First-principles data

Formula & Symmetry & System & Functional & Remark & Highest Γ-point phonon frequency [cm⁻¹] & measured \\
\hline
rhombohedral ZnCd4S2Se3 & R3m & +2% biaxial strain in the (0001) plane & GGA-PBEsol & without LO-TO splitting & 285 & - \\
trigonal Pt3Au2 & P-3m1 & - & GGA-PBEsol & without LO-TO splitting & 165 & - \\
cubic ScNi4Cu & F-43m & at 4 GPa & HISS & without LO-TO splitting & 415 & - \\
Mg2TiO4 & Imma & - & GGA-PBEsol & without LO-TO splitting & 799 & Mg2TiO4 (alloy, Fd-3m): highest zone-centre phonon = 728 cm⁻¹ (Raman spectroscopy) \\
BeCdO2 & Pmn21 & - & r2SCAN+D3(BJ) & without LO-TO splitting & 862 & - \\
orthorhombic Hf2ZrTiO8 & Imm2 & - & GGA-PBEsol & without LO-TO splitting & 797 & - \\
tetragonal CsRb3Te2 & P-4m2 & - & GGA-PBEsol & without LO-TO splitting & 85 & - \\
Al2SeSBr2 & P-1 & - & rVV10 & doubtful: it relaxed to a cell whose proportions differ from the given one's by over 8%; without LO-TO splitting & 468 & - \\